DFT results

LaMn2Ge2 (space group Fmmm, No. 69)
functional: r2SCAN+rVV10
mean density of states in a window of roughly ±0.4 eV centred on EF: 0.489 states/eV per atom
spin polarization ratio near the Fermi energy: -46.63 %
maximum spin magnetic moment on a single atom: 3.978 μB
measured: LaMn2Ge2 (I4/mmm): ordered moment 3 μB (for Mn, 2 K, neutron diffraction)

Hf6VMoSi4 (space group C2/m, No. 12)
functional: optB88-vdW
remark: doubtful: the average over energy may be far from the value at the Fermi level itself, and can even change the other way
mean density of states in a window of roughly ±0.4 eV centred on EF: 0.640 states/eV per atom

Pd3Ag (space group Cmmm, No. 65)
functional: optB88-vdW
mean density of states in a window of roughly ±0.4 eV centred on EF: 1.111 states/eV per atom

lead(II) sulfide (PbS) (space group R-3m, No. 166), using the HgS cell parameters
functional: SCAN+rVV10
mean density of states in a window of roughly ±0.4 eV centred on EF: 0.035 states/eV per atom

CuNiBi2In8 (space group I4/mmm, No. 139)
functional: WC
mean density of states in a window of roughly ±0.4 eV centred on EF: 0.457 states/eV per atom
NiBiIn4–CuBiIn4 mixing energy (P4/mmm endmembers as reference): -0.007 meV/atom

Zr3N2S (space group P63/mmc)
functional: DFT-r2SCAN
mean density of states in a window of roughly ±0.4 eV centred on EF: 0.289 states/eV per atom

RuTiAl (space group I4mm, No. 107)
functional: DFT-r2SCAN
mean density of states in a window of roughly ±0.4 eV centred on EF: 0.518 states/eV per atom
spin polarization ratio near the Fermi energy: 20.82 %
Γ-point frequency of the computational cell's topmost phonon branch: 391.3 cm-1
maximum spin magnetic moment on a single atom: 0.638 μB
RuAl2–RuTi2 mixing energy (I4/mmm endmembers as reference): -15.90 meV/atom

ZrPdAg (space group I4mm)
functional: r2SCAN+SOC
mean density of states in a window of roughly ±0.4 eV centred on EF: 0.430 states/eV per atom

WAuSe4 (space group P2/m, No. 10)
functional: HSE03
mean density of states in a window of roughly ±0.4 eV centred on EF: 0.351 states/eV per atom

Co5Ti (space group Amm2, No. 38)
functional: DFT-r2SCAN
remark: doubtful
mean density of states in a window of roughly ±0.4 eV centred on EF: 0.991 states/eV per atom
spin polarization ratio near the Fermi energy: -57.93 %
Γ-point frequency of the computational cell's topmost phonon branch: 284.3 cm-1
maximum spin magnetic moment on a single atom: 1.553 μB

V3CrSe8 (space group P-3m1, No. 164)
functional: DFT-HSE06
mean density of states in a window of roughly ±0.4 eV centred on EF: 0.320 states/eV per atom
spin polarization ratio near the Fermi energy: 60.02 %
maximum spin magnetic moment on a single atom: 3.006 μB

Ba3SrIn4N4 (space group I4mm)
functional: DFT-r2SCAN
mean density of states in a window of roughly ±0.4 eV centred on EF: 0.206 states/eV per atom
Γ-point frequency of the computational cell's topmost phonon branch: 583.6 cm-1
SrInN–BaInN mixing energy (P4/nmm endmembers as reference): 14.34 meV/atom

Y6Co4NiPd (space group I4/mmm), +2.4% uniaxial strain along [100]
functional: HISS
mean density of states in a window of roughly ±0.4 eV centred on EF: 0.465 states/eV per atom
spin polarization ratio near the Fermi energy: 13.26 %
maximum spin magnetic moment on a single atom: 1.647 μB
E_strained − E_unstrained: 4.427 meV/atom
σ (uniaxial, tension positive): 2.666 GPa

La3YSb2Se2 (space group Pm)
functional: DFT-PBEsol
mean density of states in a window of roughly ±0.4 eV centred on EF: 0.438 states/eV per atom
isotropic shear modulus μ (Hill approximation): 36.07 GPa
Young's modulus (Voigt–Reuss–Hill average): 91.87 GPa
Γ-point frequency of the computational cell's topmost phonon branch: 173.9 cm-1
La2SbSe–Y2SbSe mixing energy (R-3m endmembers as reference): 8.197 meV/atom
Poisson's ratio νH in the Hill approximation: 0.273

Ga3NSb2 (space group Pmm2, No. 25), using the Ga3NAs2 cell parameters
functional: TASK
mean density of states in a window of roughly ±0.4 eV centred on EF: 0.120 states/eV per atom

α-tin (space group Fd-3m, No. 227)
functional: DFT-HSE06
mean density of states in a window of roughly ±0.4 eV centred on EF: 0.034 states/eV per atom

Ca2LaN2 (space group C2/m)
functional: DFT-PBEsol
mean density of states in a window of roughly ±0.4 eV centred on EF: 0.229 states/eV per atom

silver(II) sulfate (AgSO4) (space group P-1, No. 2), under biaxial strain of +3% in the (010) plane
functional: DFT-r2SCAN
mean density of states in a window of roughly ±0.4 eV centred on EF: 0.311 states/eV per atom
E_strained − E_unstrained: 2.647 meV/atom
average in-plane stress (tensile positive): 1.002 GPa

InAl5P4Bi2 (space group P3m1, No. 156)
functional: DFT-r2SCAN
mean density of states in a window of roughly ±0.4 eV centred on EF: 0.156 states/eV per atom

HfTiP (space group P4/nmm, No. 129)
functional: vdW-DF
mean density of states in a window of roughly ±0.4 eV centred on EF: 0.530 states/eV per atom

YLu3Zr2P6 (space group Amm2, No. 38), under biaxial strain of -1.5% in the (010) plane
functional: DFT-PBEsol
mean density of states in a window of roughly ±0.4 eV centred on EF: 0.261 states/eV per atom
E_strained − E_unstrained: 8.685 meV/atom
average in-plane stress (tensile positive): -4.975 GPa

Ta2NbN3 (space group P-62c, No. 190)
functional: DFT (LDA)
mean density of states in a window of roughly ±0.4 eV centred on EF: 0.142 states/eV per atom
TaN–NbN mixing energy (P-62m endmembers as reference): 6.116 meV/atom

Hf3Zr3As3P2N (space group Cm, No. 8)
functional: N12
mean density of states in a window of roughly ±0.4 eV centred on EF: 0.173 states/eV per atom
HfZrAsP–HfZrAsN mixing energy (R3m endmembers as reference): 37.09 meV/atom

LaSc2In3 (space group P4/mmm)
functional: r2SCAN+SOC
mean density of states in a window of roughly ±0.4 eV centred on EF: 0.705 states/eV per atom

MnCuFe2Pt2Ni6 (space group I4mm, No. 107)
functional: DFT-r2SCAN
mean density of states in a window of roughly ±0.4 eV centred on EF: 0.810 states/eV per atom
spin polarization ratio near the Fermi energy: -57.33 %
isotropic shear modulus μ (Hill approximation): 52.03 GPa
Young's modulus (Voigt–Reuss–Hill average): 142.7 GPa
Γ-point frequency of the computational cell's topmost phonon branch: 279.6 cm-1
maximum spin magnetic moment on a single atom: 3.771 μB

Ca2Cd2SiGe (space group Imma, No. 74)
functional: DFT-PBEsol
remark: doubtful
mean density of states in a window of roughly ±0.4 eV centred on EF: 0.261 states/eV per atom

V6MoW3 (space group Amm2)
functional: HSEsol
mean density of states in a window of roughly ±0.4 eV centred on EF: 0.807 states/eV per atom
V3W2–V3Mo2 mixing energy (I4/mmm endmembers as reference): 1.700 meV/atom

VNi (space group P2/m, No. 10)
functional: DFT-HSE06
remark: doubtful: the cells may differ in a second way, such as a distortion that only some of them made, so their differences needn't come from the stated change
mean density of states in a window of roughly ±0.4 eV centred on EF: 0.591 states/eV per atom
Γ-point frequency of the computational cell's topmost phonon branch: 290.4 cm-1

V2CrCo6Al3 (space group Immm, No. 71)
functional: r2SCAN+rVV10
mean density of states in a window of roughly ±0.4 eV centred on EF: 0.413 states/eV per atom
spin polarization ratio near the Fermi energy: 89.39 %
maximum spin magnetic moment on a single atom: 2.283 μB
CrCo2Al–VCo2Al mixing energy (Fm-3m endmembers as reference): -16.71 meV/atom

MgPt3 (space group Fmmm, No. 69)
functional: WC
mean density of states in a window of roughly ±0.4 eV centred on EF: 0.978 states/eV per atom

Sc2Ru3Sn (space group C2/m)
functional: DFT-HSE06
mean density of states in a window of roughly ±0.4 eV centred on EF: 0.461 states/eV per atom

Pd2InF8 (space group C2/m, No. 12), +1% [010] uniaxial strain
functional: HISS
mean density of states in a window of roughly ±0.4 eV centred on EF: 0.100 states/eV per atom
E_strained − E_unstrained: 0.646 meV/atom
σ (uniaxial, tension positive): 1.480 GPa